Computed values

We ran r2SCAN linear response, Monte Carlo on CuFeS2 in Pna21 and found that its AFM transition temperature T_N from linear-response Jij is 890 K. In the lab, CuFeS2 (chalcopyrite, I-42d) shows a Néel temperature of 800 K.
When Mn2O3 in Immm is calculated with r2SCAN linear response, Monte Carlo, the AFM transition temperature T_N from linear-response Jij is 445 K. Experiment gives Mn2O3 (α, Ia-3) a Néel temperature of 80 K.
We ran r2SCAN linear response, Monte Carlo on K2CuCd2O2(CO3)2 in Cmce and found that its AFM transition temperature T_N from linear-response Jij is 232 K.
We ran r2SCAN linear response, Monte Carlo on BaReO3 in Pm-3m and found that its AFM transition temperature T_N from linear-response Jij is 1118 K.
When CsCoO2 (cesium cobalt oxide) in I-42d (transition: Néel) is calculated with r2SCAN linear response, Monte Carlo, the AFM transition temperature T_N from linear-response Jij is 540 K. In experiments on CsCoO2 (Cmce), the Néel temperature is 423.7 K (by muon-spin relaxation).
We ran PBE linear response, Monte Carlo on RbPdCrF6 (rubidium palladium chromium fluoride) in Amm2 (transition: Néel) and found that its AFM transition temperature T_N from linear-response Jij is 167 K.
We ran r2SCAN linear response, Monte Carlo on CaCoN in P42/mmc (transition: Néel) and found that its AFM transition temperature T_N from linear-response Jij is 628 K.
We ran r2SCAN linear response, Monte Carlo on (H3O)CoBr3 in R3c (transition: Néel) and found that its AFM transition temperature T_N from linear-response Jij is 228 K.
When ZnCo4O5 in I-4m2 (transition: Néel) is calculated with PBE+U linear response, Monte Carlo, the AFM transition temperature T_N from linear-response Jij is 62 K.
When CsFeOSe in Ima2 (transition: Néel) is calculated with r2SCAN linear response, Monte Carlo, the AFM transition temperature T_N from linear-response Jij is 1063 K.
When CsCu2F7 (cesium copper fluoride) in P4/mmm (transition: Néel) is calculated with PBE+U linear response, Monte Carlo, the AFM transition temperature T_N from linear-response Jij is 642 K.
We ran r2SCAN linear response, Monte Carlo on MnFe2TcO6 (manganese iron technetium oxide) in Pc (transition: Néel) and found that its AFM transition temperature T_N from linear-response Jij is 714 K.
When CaFe2S4 in I422 is calculated with r2SCAN linear response, Monte Carlo, the AFM transition temperature T_N from linear-response Jij is 638 K.
When BaMnZnP2 (barium manganese zinc phosphide) in I-4m2 is calculated with r2SCAN linear response, Monte Carlo, the AFM transition temperature T_N from linear-response Jij is 349 K.
When ZrCuSiAs-type LaMnAsO in P4/nmm (transition: Néel) is calculated with PBE+U linear response, Monte Carlo, the AFM transition temperature T_N from linear-response Jij is 237 K. When it is measured, the Néel temperature is 360 K (ZrCuSiAs type).
We ran r2SCAN linear response, Monte Carlo on Nd2Cu2O5 (neodymium copper oxide) in Pbam and found that its AFM transition temperature T_N from linear-response Jij is 249 K.